{"formula": "AgLiHgSiS4", "sg": "I-4", "xc": "HSE06", "cell volume per atom [A^3/atom]": 21.6}
{"formula": "tin carbide (SnC)", "sg": "R3m", "xc": "PET-MAD-S 1.6 (machine-learned potential)", "cell volume per atom [A^3/atom]": 16.1}
{"formula": "mercuric oxide (HgO)", "sg": "R3m", "xc": "PET-OMAD-S (machine-learned potential)", "cell volume per atom [A^3/atom]": 16.8, "experiment": "HgO (Imm2): volume 16.13 Å³/atom (diffraction)"}
{"formula": "K2AgAuH6", "sg": "I4/mmm", "xc": "PBEsol", "cell volume per atom [A^3/atom]": 13.5}
{"formula": "BiSb3STe5", "sg": "Pm", "case": "uniaxial [001] strain of +2.4%", "xc": "r²SCAN+rVV10", "cell volume per atom [A^3/atom]": 32.6}
{"formula": "cubic aluminum phosphide", "case": "uniaxial [111] strain of +3.6%", "xc": "PBEsol", "cell volume per atom [A^3/atom]": 20.9}
{"formula": "BaSrMg2", "sg": "P4/mmm", "xc": "r2SCAN", "cell volume per atom [A^3/atom]": 39.2}
{"formula": "Cu2CdGeSeSTe2", "sg": "Cm", "xc": "PBEsol", "cell volume per atom [A^3/atom]": 24.3}
{"formula": "CdZn4Se2Te3", "sg": "R3m", "case": "-2% uniaxial strain along [1-100]", "xc": "r²SCAN+D4", "cell volume per atom [A^3/atom]": 26.8}
{"formula": "Mg2NiAu", "sg": "Fm-3m", "xc": "LDA", "cell volume per atom [A^3/atom]": 14.9}
{"formula": "Sc2CrS4", "sg": "C2/m", "xc": "PET-OMat-S (machine-learned potential)", "cell volume per atom [A^3/atom]": 19.6}
{"formula": "tantalum pentoxide (Ta2O5)", "sg": "Pmmn", "xc": "PET-MAD-S 1.6+D3(BJ) (machine-learned potential)", "cell volume per atom [A^3/atom]": 13.7, "experiment": "Ta2O5 (Pmmm): volume 12.73 Å³/atom (diffraction)"}
{"formula": "half-Heusler DyPdBi", "xc": "HSEsol", "remark": "not the ground state", "cell volume per atom [A^3/atom]": 24.0}
{"formula": "KCuSe", "sg": "Cmcm", "xc": "HSE12s", "cell volume per atom [A^3/atom]": 28.6, "experiment": "KCuSe (P63/mmc): volume 24.06 Å³/atom (diffraction)"}
{"formula": "Sc2SeP", "sg": "R-3m", "xc": "r2SCAN", "cell volume per atom [A^3/atom]": 19.6}
{"formula": "BiSbGeO5", "sg": "Cm", "xc": "r²SCAN+SOC", "cell volume per atom [A^3/atom]": 14.6}
{"formula": "ScInN2", "sg": "R-3m", "case": "under 2 GPa", "xc": "PET-MAD-S 1.6 (machine-learned potential)", "cell volume per atom [A^3/atom]": 11.8}
{"formula": "Ca2Ag3", "sg": "Immm", "xc": "r2SCAN", "cell volume per atom [A^3/atom]": 24.2}
{"formula": "Zr2Hf3Ir", "sg": "R-3m", "xc": "MS-PBEl", "cell volume per atom [A^3/atom]": 20.9}
{"formula": "LuSiS", "sg": "P4/nmm", "xc": "SG4", "cell volume per atom [A^3/atom]": 18.2}
{"formula": "YScIn2N4", "sg": "I-4m2", "xc": "MS0", "cell volume per atom [A^3/atom]": 12.9}
{"formula": "YPd", "sg": "Cmcm", "xc": "MS-PBEl", "cell volume per atom [A^3/atom]": 22.5}
{"formula": "cinnabar (mercury sulfide)", "sg": "P3221", "case": "(11-20) plane strained biaxially by +0.8%", "xc": "r²SCAN+D4+SOC", "cell volume per atom [A^3/atom]": 24.7, "experiment": "unstrained HgS (P3221): volume 23.55 Å³/atom (diffraction)"}
{"formula": "Mg2Pd3Sb", "sg": "P-3m1", "xc": "HSEsol", "cell volume per atom [A^3/atom]": 16.1}
{"formula": "Cs2MgSnCl6", "sg": "Fm-3m", "xc": "r2SCAN", "cell volume per atom [A^3/atom]": 30.0}
{"formula": "molybdenum diphosphide (MoP2)", "sg": "Cmc21", "case": "(100) plane strained biaxially by +2%", "xc": "PBEsol", "cell volume per atom [A^3/atom]": 14.8}
{"formula": "FeCo2Sn4", "sg": "I4/mmm", "xc": "BEEF-vdW", "cell volume per atom [A^3/atom]": 18.1}
{"formula": "Cu3TaS2Te2", "sg": "Cmm2", "case": "uniaxial [010] strain of +1.5%", "xc": "PET-MAD-S 1.6 (machine-learned potential)", "cell volume per atom [A^3/atom]": 23.8}
{"formula": "strontium sulfate (SrSO4)", "sg": "I41/amd", "xc": "LDA", "cell volume per atom [A^3/atom]": 13.3, "experiment": "SrSO4 (Pnma): volume 12.78 Å³/atom (diffraction)"}
{"formula": "MoPtNi2", "sg": "Pmm2", "xc": "revTPSS", "cell volume per atom [A^3/atom]": 12.7}
{"formula": "B4P3Sb", "sg": "P3m1", "case": "-0.5% uniaxial strain along [1-100]", "xc": "PBEsol+D3(BJ)", "cell volume per atom [A^3/atom]": 12.7}
{"formula": "GaAlAs2", "sg": "Pmc21", "xc": "LDA", "cell volume per atom [A^3/atom]": 22.3}